At the DSH level, Li3NbS3Te in No. 160 shows a calculated energy band gap of 4.3 eV.
At the DFT-r2SCAN level, Ca5VO6 in C2/m (-1% uniaxial strain along [010]) (remark: not the ground state) shows a frequency of the lowest Γ-point optical mode (negative values denote imaginary frequencies) of 187.2 cm^-1.
According to MACE-MPA-0 (machine-learned potential), Eu2Mg2SiGe in Pmc21 (remark: without LO-TO splitting) has a highest phonon wavenumber at q = 0 (without LO–TO splitting) of 258 cm^-1.
According to M08-SO, LaHI2 in R3m has a calculated energy band gap of 6.2 eV.
According to DFT-PBEsol, TiNb3 in P4/mmm has a N(E) within ~0.2 eV of EF of 1.634 states/eV per atom and a mean Fermi velocity ⟨vF⟩ of 4.073 10⁵ m/s.
At the DFT-r2SCAN level, Cu4Ni2Sn3Sb3 in No. 155 (remark: without LO-TO splitting) shows a highest phonon wavenumber at q = 0 (without LO–TO splitting) of 241 cm^-1.
At the DFT-PBEsol level, K2PtC2 in No. 164 shows a volume per atom of 23 Å³/atom.
At the PET-MAD-S 1.6 (machine-learned potential) level, K2Al2SeS3 in No. 1 shows a volume per atom of 31 Å³/atom.
According to HSE06+D3(BJ), Al2AsPSe8 in No. 5 has a volume per atom of 25 Å³/atom.
At the MS2 level, Sc4PAsBi2 in P2/m (remark: doubtful: it includes the strain energy of another functional's geometry) shows a ΔEf of -1.1 eV per atom.
Measurements on FeAu (P4/mmm) find an ordered moment of 2.5 μB (film, for Fe). According to OFR2, FeAu in No. 129 has a N(E) within ~0.2 eV of EF of 0.598 states/eV per atom, a mean Fermi velocity ⟨vF⟩ of 4.853 10⁵ m/s, a spin polarisation in the vicinity of the Fermi level of -46.99 % and a largest on-site spin moment of 2.683 Bohr magnetons.
At the r²SCAN+D3(BJ)-ATM level, Hf2Zr2Se3S2Te3 in Pm shows a volume per atom of 28 Å³/atom.